First-principles data

GLLB-SC gives rock-salt CaS (uniaxial strain ε = -1.2% along [001]) a harmonic mean of the directional hole effective masses of 0.591 m₀.

DFT-PBE predicts that rutile SnO2 (P42/mnm) has a volume per atom of 12 A^3/atom. Measurements on SnO2 (P42/mnm) find a volume of 11.97 Å³/atom (diffraction).

DFT-r2SCAN predicts that In₂AlAs₃ (I4̄m2) has a volume per atom of 26 A^3/atom.

Stillinger-Weber (force field) gives zinc-blende ZnSe (F-43m) (at 1 GPa) a volume per atom of 22 A^3/atom. As measured, ZnSe (F-43m) at ambient pressure has a volume of 22.76 Å³/atom (diffraction).

r2SCAN+D3(BJ) gives SiC (Cmmm) (+4.5% shear, axes [010] and [100]) a mean nearest-neighbor separation of 1.621 Å, a minimum first-shell distance around C of 1.370 Å and a longest C–neighbour distance in the first coordination sphere of 1.370 Å.

DFT-PBEsol predicts that Ga₂AlBN₄ (P4̄2m) (biaxially strained by +1.5% in the (001) plane) has a modulus of rigidity (Hill average) of 137.4 GPa, a VRH-averaged elastic modulus E of 339.1 GPa, a second-order elastic constant C11 of 354.8 GPa, a second-order elastic constant C12 of 132.8 GPa and a second-order elastic constant C13 of 160.1 GPa.

rSCAN predicts that ordered Al₀.₅In₀.₅ (P4/mmm) has a volume per atom of 21 A^3/atom.

DFT-PBE gives TiC2 (P6/mmm) (remark: doubtful: it includes the strain energy of another functional's geometry) a formation energy of 0.5 eV per atom.

DFT-PBE gives blue gold (AuIn₂) a volume per atom of 25 A^3/atom. Experiment gives AuIn2 (Fm-3m) a volume of 22.91 Å³/atom (diffraction).

DFT (LDA) predicts that wurtzite ZnS (P6₃mc) (biaxially strained by +1.5% in the (0001) plane) has a volume per atom of 19 A^3/atom. When unstrained ZnS (P63mc) is measured, the volume is 19.81 Å³/atom (diffraction).

DFT-r2SCAN predicts that TiWN₂ (P6̄m2) (remark: doubtful) has an intrinsic resistivity at 300 K of 31 uOhm cm.

Stillinger-Weber (force field) gives CdTe (uniaxial strain ε = -1% along [111]) a strain energy per atom of 0.474 meV/atom and a uniaxial normal stress (compression negative) of -0.438 GPa.

DFT-PBE gives Li₂SiO₃ (Cmc2₁) a formation energy of -2.5 eV per atom. Experiment gives it a formation enthalpy of -1648.1 kJ/mol, or -2.8469 eV/atom (298 K).

DFT-r2SCAN gives GaBAs2 (R3m) (-1.5% biaxial strain in the (0001) plane) a calculated minimum direct energy gap of 0.740 eV.

DFT (LDA) gives hcp Zn (P63/mmc) a DOS near EF (about ±0.2 eV) of 0.187 states/eV per atom and a mean carrier speed at the Fermi energy of 14.90 10⁵ m/s.

MACE-MPA-0 (machine-learned potential) predicts that Ru₂Al₃ (I4/mmm) has a formation energy of -0.7 eV per atom.

DFT-r2SCAN gives CsBr₂F (P4/mmm) (biaxially strained by +2% in the (001) plane) a cell length a of 4.356 Å, a c lattice constant of 7.302 Å, a ρ_calc of 3.735 g/cm3, a mean nearest-neighbor separation of 2.573 Å, a minimum first-shell distance around F of 2.464 Å and a longest F–neighbour distance in the first coordination sphere of 2.464 Å.

PET-OMAD-S (machine-learned potential) predicts that antiperovskite CdCNi3 (Pm-3m) has a bulk elastic modulus of 197 GPa.

DFT-PBE gives breithauptite (NiSb) (P63/mmc) (remark: doubtful) a mean carrier speed at the Fermi energy of 6.176 10⁵ m/s.

WC gives ordered Ga₀.₅Al₀.₅As (P3m1) (uniaxial strain ε = +3.6% along [0001]) a calculated band gap Eg of 0.5 eV.

PET-OMat-S (machine-learned potential) predicts that NiCuAl₂ (P4/mmm) (at the lattice parameters of PtCuAl₂) (remark: without LO-TO splitting) has a top zone-centre optical mode of 285 cm⁻¹.

DFT-PBEsol predicts that hcp Ti (at 4.5 GPa) has a cell length a of 2.867 Å, a c lattice constant of 4.535 Å, a ρ_calc of 4.925 g/cm3, a mean nearest-neighbor separation of 2.807 Å, a minimum first-shell distance around Ti of 2.807 Å and a longest Ti–neighbour distance in the first coordination sphere of 2.867 Å. In the lab, Ti (hexagonal, P63/mmc) at ambient pressure shows a density of 4.54 g/cm³. In the lab, Ti (α, hcp, P63/mmc) at ambient pressure shows a = 2.95, c = 4.72 Å (phase stable below 880 C).

revPBE+D3(BJ) predicts that BaZn (Pm3̄m) has a DOS near EF (about ±0.2 eV) of 0.743 states/eV per atom and a mean carrier speed at the Fermi energy of 6.207 10⁵ m/s.

PBE+SOC gives B2 TiRu (Pm3̄m) a DOS near EF (about ±0.2 eV) of 0.256 states/eV per atom and a mean carrier speed at the Fermi energy of 7.012 10⁵ m/s.

PET-OMat-S (machine-learned potential) gives rock-salt ScAs (Fm3̄m) a volume per atom of 21 A^3/atom. Experiment gives it a volume of 20.39 Å³/atom (diffraction).

DFT (LDA) gives CaP₆ (Pm3̄m) (remark: doubtful: it includes the strain energy of another functional's geometry) a formation energy of 0.6 eV per atom.

DFT-PBEsol gives ZrTiN (Pmn2₁) a volume per atom of 14 A^3/atom.

DFT-PBEsol gives BaLi (Pm3̄m) a volume per atom of 41 A^3/atom.

DFT (LDA) predicts that NaN3 (R-3m) has a second-order elastic constant C44 of -9.63 GPa.

HSE06@PBE gives Mg₂ZnO₃ (I4/mmm) (biaxially strained by +1.5% in the (001) plane) a calculated band gap Eg of 4.3 eV.

PBE+SOC predicts that Ga₂AlN₃ (P3m1) has an effective mass of electrons of 0.19 m₀.

DFT-PBEsol gives NiAl2 (Cmcm) a volume per atom of 13 A^3/atom.